Calculated properties

MoW₃O₁₂ (space group Pmm2, #25), -3% uniaxial strain parallel to [010] | r²SCAN | V/N: 13.9 A^3/atom
GaInSc₂O₆ (space group R3, #146) | rSCAN | hole conductivity effective mass (directional harmonic mean): 1.498 m0
HfTiCN (space group Cm, #8) | rev-vdW-DF2 | DOS near EF (about ±0.2 eV): 0.317 states/eV per atom
SnSe, isolated sheet, at the lattice parameters of GeSe | PBEsol (remark: without LO-TO splitting) | highest optical phonon frequency at Γ: 190 cm^-1
monoclinic RbH₂PO₄ (space group P2₁/c, #14) | MACE-MPA-0 (machine-learned potential) | formation enthalpy: -2.01 eV per atom; vs expt.: RbH2PO4 (I-42d): formation enthalpy = -1569.7 kJ/mol (298 K)
GaN, biaxial ε∥ = -1.5%, (0001) plane | PBE | calculated minimum direct energy gap: 1.774 eV; vs expt.: unstrained GaN (P63mc): band gap = 3.3 eV (0 K, direct)
NbMn₃Li₂O₈ (space group C2/m, #12) | PBE | calculated energy band gap: 0.00 eV
VTi₂S₄Se₂ (space group P3m1, #156) | PBE+D3(BJ) | magnetization M: 0.11 μB per atom
Ca₃PVO₇ (space group I4mm, #107) | LDA | magnetization M: 0.12 μB per atom
NiAs-type CrSe (space group P6₃/mmc, #194) | HSE06 (remark: not the ground state) | largest single-site spin moment (m_max): 3.943 μ_B; vs expt.: ordered moment = 2.9 μB (powder, for Cr, in the basal plane, neutron diffraction)
Ba2FeVO6 (space group Pmm2) | PBEsol | formation enthalpy: -2.40 eV per atom
rock salt ZrN | PBE | V/N: 12.1 A^3/atom; vs expt.: volume = 11.99 Å³/atom (diffraction)
Al₂GaB₂As₅ (space group Imm2, #44), -2% uniaxial strain parallel to [100] | MACE-MPA-0+D3(BJ) (machine-learned potential) (remark: without LO-TO splitting) | highest optical phonon frequency at Γ: 462 cm^-1
TiHfO₄ (space group I-4m2, #119), biaxial ε∥ = -1%, (001) plane | GW (G₀W₀@PBE) | calculated energy band gap: 4.15 eV; vs expt.: TiHfO4 (orthorhombic, Pbcn): optical gap = 3.42 eV (film, annealed, indirect allowed transition, XPS Hf:Ti 0.38:0.62, optical absorption)
WGeSi₂O₈ (space group C2/m, #12), +1% uniaxial strain parallel to [010] | PBEsol | ΔE vs. the undeformed cell: 1.074 meV atom⁻¹ | σ (uniaxial, tension positive): 4.014 GPa
Pb₃STe₂ (space group I4/mmm, #139), biaxial ε∥ = +0.8%, (001) plane | r²SCAN | a-axis lattice constant: 4.550 Å | c: 19.00 Å | D_calc: 7.675 g/cc | mean nearest-neighbour distance: 3.077 Å | minimum distance from S to its nearest neighbors: 2.952 Å | d_max from S to its first coordination shell: 3.217 Å